DFT results

HSE06 predicts that NaTl2Ni2F7 [I4/mmm] has a calculated band gap of 4.80 eV. r2SCAN gives Pd3Au2Ge [Cmmm] a calculated band gap of 0.00 eV. r2SCAN gives Y5AuSn3 [P63/mcm] a calculated band gap of 0.00 eV. HSE06 gives Ag$_{9}$GaS$_{6}$ [P1] a calculated band gap of 0.89 eV. HSE06 gives LiBe$_{2}$AlS$_{4}$ [I-42m] a calculated band gap of 4.22 eV. HSE06 predicts that Ca$_{2}$ScNpN$_{4}$ [P2/m] has a calculated band gap of 1.69 eV. r2SCAN+rVV10 predicts that C$_{18}$H$_{16}$O$_{3}$ [P2$_{1}$] has a calculated band gap of 2.01 eV. HSE06 gives CsCr3O8 [Pnma] a calculated band gap of 3.11 eV. HSE06 predicts that LiPSeS$_{2}$ [C2/m] has a calculated band gap of 2.35 eV. HSE06 predicts that AgCr$_{2}$S$_{4}$ [Fd-3m] has a calculated band gap of 0.00 eV. GW (G₀W₀@r2SCAN) gives W$_{3}$MoTe$_{2}$Se$_{6}$ [P-6m2] a calculated band gap of 1.10 eV. HSE06 gives C$_{6}$N$_{4}$S$_{2}$Cl$_{2}$ [P2$_{1}$/c] a calculated band gap of 1.66 eV. HSE06 gives hydrogen trititanate [C2/m] a calculated band gap of 4.78 eV. Measurements on Ti3O5(OH)2 (layered trititanate, C2/m) find a band gap of 3.65 eV (nanostructure, UV-vis diffuse reflectance). HSE06 predicts that CeAlCO [R-3m] has a calculated band gap of 0.50 eV. HSE06 gives SrAg$_{2}$BiF$_{8}$ [P-1] a calculated band gap of 0.11 eV. HSE06 predicts that AcScUO$_{6}$ [P-31c] has a calculated band gap of 3.97 eV. HSE06 gives Tl$_{3}$WI$_{2}$Br$_{6}$ [P-1] a calculated band gap of 0.39 eV. HSE06 gives Cs2Cr(SO4)2·6H2O [P21/c] a calculated band gap of 3.97 eV. HSE06 gives V$_{3}$WTe$_{7}$Se [R3m] a calculated band gap of 0.00 eV. r2SCAN predicts that HfTiZn6 [P4/mmm] has a calculated band gap of 0.00 eV. HSE06 predicts that SbTeBr [P3m1] has a calculated band gap of 1.26 eV. HSE06 gives Fe$_{2}$Rh$_{3}$Ir$_{5}$ [C2/m] a calculated band gap of 0.00 eV. r2SCAN+rVV10 predicts that K$_{5}$Na$_{3}$Cl$_{8}$ [R-3m] has a calculated band gap of 5.73 eV. HSE06 predicts that CsK$_{2}$RhO$_{4}$ [I-42m] has a calculated band gap of 2.53 eV.